Calculated properties

compound; space group; case; method; remark; result; experiment
vanadium monoselenide; Cmcm; -; PBE+D3(BJ)-ATM; -; largest local spin magnetic moment μ_spin 2.040 μ_B; -
half-Heusler BiLuPt; F-43m; -; rSCAN; -; mean density of states in a window of roughly ±0.2 eV centred on EF 0.039 states/eV per atom; -
ordered Sc₀.₅Ga₀.₅N; R-3m; -0.5% (0001) biaxial strain; PET-MAD-S 1.6 (machine-learned potential); -; "energy relative to the unstrained structure 0.881 meV/atom; mean biaxial stress (tension positive) -2.753 GPa"; -
ZrGeSiO6; P2; at 5 GPa; GLLB-SC; -; effective mass of electrons 0.76 m_e; -
YLuAl₂O₆ (yttrium lutetium aluminum oxide); I-42m; -; LDA; -; volume 9.6 Å^3/atom; -
KPrH₂ (potassium praseodymium hydride); P-3m1; under 1.5 GPa pressure; PBEsol; -; magnetization M 0.64 Bohr magnetons per atom; -
AgPb4O4Cl; P4/n; -1.5% biaxial strain in the (001) plane; rev-vdW-DF2; -; "energy relative to the unstrained structure 2.192 meV/atom; mean biaxial stress (tension positive) -0.927 GPa"; -
KBe2BO3F2; R32; at 15 GPa; PBEsol; without LO-TO splitting; highest optical phonon frequency at Γ 1313 cm⁻¹; -
TiMoN₂ (titanium molybdenum nitride); P6₃/mmc; under 12 GPa pressure; SevenNet-l3i5 (machine-learned potential); -; volume 9.6 Å^3/atom; -
GeNiPtSi; P2₁/m; +6.75% shear, axes [001] and [010]; RPBE; -; mean density of states in a window of roughly ±0.2 eV centred on EF 0.370 states/eV per atom; -
Bi2FeAlO6; P4/mmm; -; PW91; -; "mean density of states in a window of roughly ±0.2 eV centred on EF 0.322 states/eV per atom; electron spin polarization in an energy window around EF -58.04 %"; -
Cs₄SrMn₃F₁₂ (cesium strontium manganese fluoride); R-3m; -; PBE+U; -; enthalpy of formation -3.18 eV per atom; -
rutile hafnium oxide; -; -2% (001) biaxial strain; HSE06@PBE; -; calculated minimum vertical band gap 5.864 eV; unstrained HfO2 (phase not stated): smallest direct gap 5.9 eV
wurtzite Si₀.₅Ge₀.₅; P6₃mc; uniaxial strain ∥ [11-20]: -4.5%; PBE; -; calculated bandgap 0.00 eV; Si0.5Ge0.5 (alloy, amorphous): optical gap 1.43 eV (film, hydrogenated a-Si,Ge:H, about 50 at.% Ge, magnetron sputtered, Tauc plot)
ordered Cd₀.₅Hg₀.₅Se; P3m1; +1% (0001) biaxial strain, out-of-plane dimension fixed; Stillinger-Weber (force field); -; "energy relative to the unstrained structure 2.126 meV/atom; mean biaxial stress (tension positive) 1.215 GPa"; -
intermetallic LiHf₅; P-62m; -; LDA; doubtful: it includes the strain energy of another functional's geometry; enthalpy of formation 0.19 eV per atom; -
quartz (silica); P3₁21; +2.4% (0001) biaxial strain; PBEsol; -; lattice strain Δd/d0 of the (0001) planes -0.318 %; -
24R-silicon carbide; -; +1% (0001) biaxial strain; vdW-DF; -; directionally averaged hole effective mass (harmonic mean) 0.543 m_e; unstrained SiC (6H, P63mc): hole mass 1 m_e (single overall value)
As₄Ca₃Cl₄P₂; P3m1; -; optB88-vdW; -; volume 24.5 Å^3/atom; -
intermetallic NbNi₉Ga₂; P4/mmm; -2% (001) biaxial strain; PW91; -; calculated bandgap 0.00 eV; -
CsI₆RbTe; F-43m; -; HSE06; -; calculated minimum vertical band gap 2.180 eV; -
ZnMn2O4; I41/amd; -2.4% uniaxial strain along [001]; PET-OMat-S (machine-learned potential); not the ground state; volume 11.2 Å^3/atom; unstrained ZnMn2O4 (I41/amd): volume 10.80 Å³/atom (diffraction)
ordered SrHf₀.₅Ti₀.₅O₃; Fm-3m; +2.4% (111) biaxial strain; PBE; -; "directionally averaged hole effective mass (harmonic mean) 1.290 m_e; mean biaxial stress (tension positive) 7.164 GPa"; -
TaNb2B2; P4/mbm; +3% biaxial strain in the (001) plane; WC; -; mean density of states in a window of roughly ±0.2 eV centred on EF 0.325 states/eV per atom; -
GeNbO₈ScSi; I-4m2; -; HSE06+D3(BJ); -; calculated bandgap 4.87 eV; -
ordered Sn₀.₅Si₀.₅O₂; P-6m2; -; r²SCAN; doubtful; directionally averaged hole effective mass (harmonic mean) 5.118 m_e; -
Cs₄FHI₂; Cmmm; -; PBE; -; volume 43.9 Å^3/atom; -
In₂AlN₃ (indium aluminum nitride); P3m1; -; PBE+D3(BJ); doubtful: it includes the strain energy of another functional's geometry; enthalpy of formation -0.36 eV per atom; -
cubic double perovskite strontium chromium rhenium oxide; -; +1% (001) biaxial strain; PBE; doubtful; magnetization M 0.10 Bohr magnetons per atom; Sr2CrReO6 (Fm-3m): saturation moment per atom 0.129 μB (film, magnetometry)
Ag2In; P63/mmc; at 10 GPa; PBEsol+SOC; -; calculated bandgap 0.00 eV; -
ordered Ga₀.₅Al₀.₅P; P3m1; +1.6% [0001] uniaxial strain, lateral dimensions fixed; PET-MAD-S 1.6 (machine-learned potential); without LO-TO splitting; highest optical phonon frequency at Γ 427 cm⁻¹; -
delafossite copper scandium oxide; R-3m; -; rigid-ion Morse (force field); -; volume 12.7 Å^3/atom; volume 12.75 Å³/atom (diffraction)